{"formula": "CNZr2", "sg": "P4/mmm, no. 123", "case": "+1.5% uniaxial strain along [100]", "xc": "PBEsol", "remark": "without LO-TO splitting", "highest-frequency Γ mode without LO–TO splitting [cm⁻¹]": 525}
{"formula": "InGaZnO4 (IGZO)", "sg": "R3m, no. 160", "case": "-0.5% uniaxial strain along [11-20]", "xc": "PBEsol", "theoretical E_gap [eV]": 1.14, "lab value": "unstrained InGaZnO4 (R-3m): band gap 3.27 eV (powder, optical gap)"}
{"formula": "BaSrTi2O6 (BST50)", "sg": "Fm-3m, no. 225", "xc": "PBEsol", "electron effective mass m* [mₑ]": 0.55}
{"formula": "Na3NbS4", "sg": "P-43m", "xc": "SevenNet-l3i5 (machine-learned potential)", "volume [Å³/atom]": 41.3}
{"formula": "O4SiSn", "sg": "P2, no. 3", "xc": "HSE06@PBE", "theoretical smallest direct gap [eV]": 4.567}
{"formula": "AuIn", "sg": "P4/mmm, no. 123", "case": "+1% uniaxial strain along [001]", "xc": "MACE-MPA-0 (machine-learned potential)", "volume [Å³/atom]": 21.1}
{"formula": "Ni3PtSi4Ti4", "sg": "Pm, no. 6", "case": "-1.2% biaxial strain in the (001) plane", "xc": "r2SCAN", "maximum distance from Si to its first-shell neighbors [Å]": 2.673, "out-of-plane strain ε⊥ for the (001) orientation [%]": 0.836}
{"formula": "IrNa4O6Ru", "sg": "C2, no. 5", "xc": "PBEsol", "maximum site-projected spin moment [μB]": 1.507}
{"formula": "wurtzite aluminum antimonide", "sg": "P6_3mc, no. 186", "case": "+2.25% shear strain between [11-20] and [0001]", "xc": "LDA", "theoretical E_gap [eV]": 1.03, "lab value": "unstrained AlSb (F-43m): band gap 1.6 eV (300 K)"}
{"formula": "fcc cobalt", "case": "+1.5% uniaxial strain along [111]", "xc": "PBE", "DOS within ~0.2 eV of EF [states/eV per atom]": 1.179, "Fermi-surface average of vF [10⁵ m/s]": 3.708, "spin polarisation of the electronic states near the Fermi level [%]": -74.03, "maximum site-projected spin moment [μB]": 1.742, "ΔE vs. the undeformed cell [meV/atom]": 2.815, "stress along the uniaxial loading direction (positive for tension) [GPa]": 5.348, "lab value": "Co (cubic close-packed (fcc), nanocrystalline, Fm-3m): ordered moment 1.8 μB (film, 21.6 nm, for Co, 300 K, SQUID magnetometry)"}
{"formula": "CSi2", "sg": "Cm, no. 8", "xc": "PBEsol", "DOS within ~0.4 eV of EF [states/eV per atom]": 0.167}
{"formula": "YTiO3", "sg": "R3c", "xc": "r2SCAN", "magnetic moment [Bohr magnetons per atom]": 0.20, "lab value": "YTiO3 (orthorhombic GdFeO3-type perovskite, Pnma): saturation moment per atom 0.16 μB (single crystal, magnetometry)"}
{"formula": "TaHf5", "sg": "P-62m", "xc": "LDA", "remark": "doubtful: it includes the strain energy of another functional's geometry", "enthalpy of formation [eV per atom]": 0.12}
{"formula": "ZrNiGe2", "sg": "Pmc21", "xc": "PBEsol", "volume [Å³/atom]": 16.1}
{"formula": "L10 NiCu", "sg": "P4/mmm", "xc": "PBEsol", "volume [Å³/atom]": 10.8}
{"formula": "BN (boron nitride)", "sg": "P-6m2, no. 187", "case": "+0.5% uniaxial strain along [11-20]", "xc": "LDA", "wavenumber of the lowest-lying optical phonon at the Brillouin zone centre (negative if imaginary) [cm⁻¹]": 59.38}
{"formula": "GeSiTiZr", "sg": "Pmm2, no. 25", "xc": "r2SCAN", "DOS within ~0.2 eV of EF [states/eV per atom]": 0.390}
{"formula": "AlPdScZn", "sg": "F-43m, no. 216", "xc": "LDA+SOC", "DOS within ~0.2 eV of EF [states/eV per atom]": 0.441, "Fermi-surface average of vF [10⁵ m/s]": 5.289}
{"formula": "CrTaO4 (chromium tantalate)", "sg": "I4_1md, no. 109", "case": "+2.4% biaxial strain in the (110) plane", "xc": "PBEsol", "remark": "doubtful", "electron effective mass m* [mₑ]": 1.65}
{"formula": "orthorhombic indium monosulfide", "xc": "SevenNet-0 (machine-learned potential)", "remark": "doubtful: it relaxed to a cell whose proportions differ from the given one's by over 8%", "volume [Å³/atom]": 25.9, "lab value": "volume 23.29 Å³/atom (diffraction)"}
{"formula": "Pb3HgS4", "sg": "R-3m", "xc": "r2SCAN", "remark": "doubtful: it includes the strain energy of another functional's geometry", "enthalpy of formation [eV per atom]": -0.50}
{"formula": "Cs4F12HgNi3", "sg": "R-3m, no. 166", "xc": "PET-OMat-S (machine-learned potential)", "volume [Å³/atom]": 17.9}
{"formula": "Li6FeCl8", "sg": "Fm-3m", "xc": "MACE-MPA-0 (machine-learned potential)", "polycrystalline shear modulus in the Voigt-Reuss-Hill approximation [GPa]": 17.50, "Young's modulus (Voigt–Reuss–Hill average) [GPa]": 44.43, "C11 [GPa]": 49.59, "C12 [GPa]": 23.33, "C44 [GPa]": 21.22, "νH": 0.269}
{"formula": "LuF3 (lutetium fluoride)", "sg": "P-3m1, no. 164", "case": "at 12 GPa", "xc": "GW (G0W0 from PBE)", "remark": "doubtful", "theoretical smallest direct gap [eV]": 7.401}
{"formula": "K6NbSe16Ta", "sg": "C2, no. 5", "case": "-2% biaxial strain in the (001) plane", "xc": "HSE06@PBE", "theoretical smallest direct gap [eV]": 1.795}
{"formula": "W2MoGeSi5", "sg": "Cm", "case": "-3% uniaxial strain along [001]", "xc": "optB88-vdW", "DOS within ~0.2 eV of EF [states/eV per atom]": 0.156, "ΔE vs. the undeformed cell [meV/atom]": 14.28, "stress along the uniaxial loading direction (positive for tension) [GPa]": -10.66}
{"formula": "Ga4S3Se", "sg": "P3m1, no. 156", "case": "-2.4% biaxial strain in the (0001) plane, other dimensions held", "xc": "LDA", "ΔE vs. the undeformed cell [meV/atom]": 12.98, "average in-plane normal stress (+ tensile, − compressive) [GPa]": -3.966}
{"formula": "Ga3InS2Se2", "sg": "P3m1, no. 156", "case": "at 2 GPa", "xc": "PBE+D3(BJ)", "electron effective mass m* [mₑ]": 0.14}
{"formula": "LaRuSi", "sg": "P4/nmm, no. 129", "xc": "r2SCAN", "remark": "without LO-TO splitting", "highest-frequency Γ mode without LO–TO splitting [cm⁻¹]": 352}
{"formula": "AlAs2In2P", "sg": "Cm, no. 8", "xc": "PET-OMAD-S (machine-learned potential)", "volume [Å³/atom]": 25.4}
{"formula": "fluorite-type cobalt disilicide", "xc": "PBE", "DOS within ~0.2 eV of EF [states/eV per atom]": 0.333, "Fermi-surface average of vF [10⁵ m/s]": 7.627}
{"formula": "Cd2HgMg2Te6Zn", "sg": "P1, no. 1", "case": "C2 order with 75% unlike pairs", "xc": "r2SCAN", "lattice parameter along the a axis [Å]": 6.461, "unit-cell parameter b [Å]": 6.466, "lattice parameter c [Å]": 10.18, "mass density [g/cm^3]": 5.375, "mean NN distance [Å]": 2.750}